{"compound": "MoP2", "space_group": "#36", "system": "(010) surface plane, 22.3 Å thin film", "method": "PBEsol", "workfunction [eV]": 4.84}
{"compound": "Si5Ge3", "space_group": "#8", "method": "MACE-MPA-0 (machine-learned potential)", "alloy formation energy referenced to the C2/m phases of silicon and germanium [meV/atom]": 5.48}
{"compound": "wolframite-type ScTaO4", "system": "(001) surface plane, 5.1 Å thin film", "method": "PBE", "CBM depth below vacuum [eV]": 3.87}
{"compound": "V2AlC MAX phase", "space_group": "P63/mmc", "system": "neutral Al vacancy, 32-atom cell", "method": "r²SCAN", "density of states within about 0.4 eV of the Fermi energy [states/eV per atom]": 0.602}
{"compound": "β-Ga2O3", "space_group": "C2/m", "system": "(100) surface, 6.1 Å film", "method": "PBE", "mean nearest-neighbor separation [angstrom]": 1.886, "extent of the slab's atomic coordinates along the surface normal [angstrom]": 4.143, "minimum distance between any two atoms [angstrom]": 1.870}
{"compound": "HfTaS2Se2", "space_group": "#10", "system": "2D sheet, 1-layer-thick film", "method": "PBE+D3(BJ)", "cleaving energy [J m⁻²]": 0.51}
{"compound": "ZnPS3", "space_group": "#12", "system": "2D sheet, 2L", "method": "PBE+D3(BJ)", "CBM depth below vacuum [eV]": 3.82}
{"compound": "NbW2Mo3", "space_group": "#38", "system": "(010) surface plane, 6.8 Å thin film", "method": "MACE-MPA-0 (machine-learned potential)", "surface energy [J m⁻²]": 2.96}
{"compound": "gamma-AlH3", "system": "(010) surface plane, 11.0 Å thin film", "method": "HSE03", "IP [eV]": 6.82}
{"compound": "Mo2C", "space_group": "#60", "system": "(001) surface plane, 10.4 Å thin film", "method": "optB88-vdW", "workfunction [eV]": 4.02, "experiment": "Mo2C (phase not stated): work function 4.74 eV"}
{"compound": "MgLuLi2", "space_group": "Fm-3m", "system": "(110) surface, 10.0 Å film", "method": "MACE-MPA-0 (machine-learned potential)", "surface energy [J m⁻²]": 0.72}
{"compound": "Ge2SiC", "space_group": "P-4m2", "system": "neutral Si-on-C antisite, 32-atom cell, from the pure elements", "method": "r²SCAN", "formation energy E_f [eV]": -1.65}
{"compound": "CdCoBr4", "system": "2D sheet", "method": "PBE", "CBM depth below vacuum [eV]": 5.76}
{"compound": "Na2ZnTaO4", "space_group": "#187", "system": "nitrogen dopant on an oxygen site (next to 3 Ta), with 6.25% nitrogen", "method": "r²SCAN", "remark": "doubtful", "density of states within about 0.4 eV of the Fermi energy [states/eV per atom]": 0.116}
{"compound": "LiAuF6", "space_group": "#148", "method": "r²SCAN", "remark": "doubtful", "lattice parameter a [angstrom]": 4.962, "experiment": "a = 5.003, c = 13.716 Å (299 K, synchrotron powder XRD)"}
{"compound": "WMoSi4", "space_group": "#65", "system": "(100) surface plane, 11.2 Å thin film", "method": "PBEsol", "workfunction [eV]": 4.32}
{"compound": "Sc3AlN4", "space_group": "#47", "system": "neutral antisite scandium on the aluminum sublattice, +0.75% biaxial strain in the (100) plane (cubic {110}), 32-atom supercell", "method": "HSE06", "calculated largest Eg near the Fermi energy [eV]": 1.213, "calculated energy of the lowest unoccupied state relative to the highest occupied state [eV]": 1.213}
{"compound": "LiAsSe2", "space_group": "#12", "system": "(110) surface plane, 16.2 Å thin film", "method": "PBEsol", "CBM depth below vacuum [eV]": 4.78}
{"compound": "CoAg", "space_group": "#187", "system": "(11-20) surface plane, 5.3 Å thin film", "method": "EAM (force field)", "surface energy [J m⁻²]": 1.31}
{"compound": "Sb4As3Br3", "space_group": "#12", "method": "PET-OMAD-S (machine-learned potential)", "remark": "doubtful: it includes the strain energy of another functional's geometry", "formation energy from the elements [eV/atom]": -0.19}
{"compound": "orthorhombic perovskite SrZrO3", "space_group": "#62", "system": "(100) surface plane, 11.6 Å thin film", "method": "optB88-vdW", "remark": "doubtful: it includes the strain energy of another functional's geometry", "surface energy [J m⁻²]": 1.48}
{"compound": "Cd3Hg2Te5", "space_group": "I-4m2", "system": "(100) surface, 9.2 Å film", "method": "PBEsol", "mean nearest-neighbor separation [angstrom]": 2.772, "extent of the slab's atomic coordinates along the surface normal [angstrom]": 7.468, "minimum distance between any two atoms [angstrom]": 2.761}
{"compound": "FeNiB", "space_group": "#69", "method": "PBEsol", "density of states within about 0.2 eV of the Fermi energy [states/eV per atom]": 0.848, "spin polarization ratio near the Fermi energy [%]": -7.64, "largest local spin magnetic moment μ_spin [μB]": 1.591}
{"compound": "BaCu", "space_group": "#194", "method": "PBE", "lattice parameter a [angstrom]": 4.470, "unit cell dimension c [angstrom]": 16.70, "experiment": "a = 4.499, c = 16.25 Å"}